First-principles data

MoSTe, sheet, bilayer, 0° twist, Te at the hollow site
functional: LDA (VWN)
remark: doubtful: the gap is so narrow that the bands may be crossed or inverted
computed band gap: 0.10 eV

GaAlAsP (Pm), 1 + 1 superlattice
functional: GLLB-SC
computed band gap: 1.99 eV

In3GaSe2S2 (P3m1, trigonal)
functional: r²SCAN+D3(BJ)
computed band gap: 1.14 eV

SnPbSSe (Pm), 2 + 2 superlattice
functional: MS2
remark: doubtful: the gap is so narrow that the bands may be crossed or inverted
computed band gap: 0.14 eV

InGaS2, sheet, two monolayers stacked with a 180° twist, sulfur above gallium
functional: HSE06@PBE
computed band gap: 2.24 eV

Bi2Se3, sheet
functional: HSE06
computed band gap: 1.50 eV

TaTiNb2Re4 (P21/m), 2 + 2 superlattice
functional: r2SCAN
computed band gap: 0.00 eV

ScTlSeS (P2/m, monoclinic), superlattice with 1/1 periodicity
functional: PBEsol
computed band gap: 0.30 eV

Sn2GeSiO8 (I-4)
functional: PBEsol
computed band gap: 1.59 eV

MoSeTe, sheet, two layers, parallel, Se over a hollow
functional: PBE+D3(BJ)
computed band gap: 0.71 eV

MoTe2 (molybdenum ditelluride), sheet, double layer, 180° relative rotation, Te facing a hollow of the other layer
functional: r2SCAN
computed band gap: 1.14 eV

MoS2, sheet
functional: rev-vdW-DF2
computed band gap: 1.79 eV

PbHfO3 (lead hafnate) (P4mm, tetragonal)
functional: WC
computed band gap: 2.16 eV
measured: PbHfO3 (perovskite, Pbam): band gap = 3.4 eV (optical measurement)

InGaSeS (Pm, monoclinic), superlattice with 3/3 periodicity
functional: r2SCAN
remark: doubtful: the k-points may have missed a band edge, or a crossing of bands
computed band gap: 1.35 eV

SrMg2N2 (P-3m1, trigonal)
functional: WC
computed band gap: 1.67 eV

WS2 (tungsten disulfide) (P6_3/mmc, hexagonal)
functional: HSE06@PBE
computed band gap: 1.35 eV
measured: band gap = 1.35 eV (indirect)

YCl (yttrium monochloride), sheet, 2L, parallel, top-layer Cl over bottom-layer Y
functional: PBE+D3(BJ)
computed band gap: 0.00 eV

CdHgZn2Se4 (P3m1, trigonal), superlattice with 2/2 periodicity
functional: PBE+D4
computed band gap: 0.00 eV

InGaN2 (Cm)
functional: PBE0@PBE
computed band gap: 1.89 eV
measured: In0.5Ga0.5N (alloy, wurtzite, P63mc): band gap = 1.75 eV (film, 295 K, optical absorption)

K2PtSe2 (Immm, orthorhombic)
functional: HSE06@PBE
computed band gap: 2.00 eV

GeBi2SeTe3, sheet
functional: rVV10
computed band gap: 0.57 eV

AgAlTe2 (silver aluminum telluride) (I-42d, tetragonal)
functional: HSE06@PBE
computed band gap: 1.99 eV
measured: band gap = 2.35 eV

PtS2 (platinum disulfide), sheet, parallel-stacked bilayer, S on top of S
functional: HSE06@PBE
computed band gap: 2.12 eV

Sb2Se3 (antimony selenide), sheet, 2L, parallel, top-layer Se over bottom-layer Sb
functional: optB88-vdW
computed band gap: 0.41 eV